{"formula": "MnP-type PdSi", "sg": "Pnma, orthorhombic", "case": "at 1.5 GPa", "xc": "r2SCAN", "volume [Å³ per atom]": 14.7, "experiment": "PdSi (Pnma) at ambient pressure: volume 14.51 Å³/atom (diffraction)"}
{"formula": "trigonal SbSeBr", "sg": "P3m1, trigonal", "case": "P3m1 order with 38% unlike pairs", "xc": "r2SCAN+D3(BJ)", "energy relative to the P63mc order [meV/atom]": 3.637}